Simulation summary

GaV₃Mn₂S₈ in R3̄m; r2SCAN (remark: not the ground state); polycrystalline shear modulus in the Voigt-Reuss-Hill approximation: 27.14 GPa; E_VRH: 73.65 GPa; second-order elastic constant C11: 123.7 GPa; second-order elastic constant C12: 68.50 GPa; second-order elastic constant C13: 58.14 GPa; second-order elastic constant C33: 157.7 GPa
GaB₃N₂P₂, two-dimensional structure, uniaxially strained in-plane by +2%, normal to a shortest lattice vector, remaining dimensions unchanged; WC (remark: doubtful); EA: 3.5 eV
ScAl5B2N8 in P3m1; LAK; m_h* (harmonic average over directions): 1.215 m_0
niobium diarsenide in C2/m, -1.2% biaxial strain parallel to (001); HSE06; average volume per atom: 17 Å^3/atom [experiment: unstrained NbAs2 (C2/m): volume = 18.01 Å³/atom (295 K, diffraction)]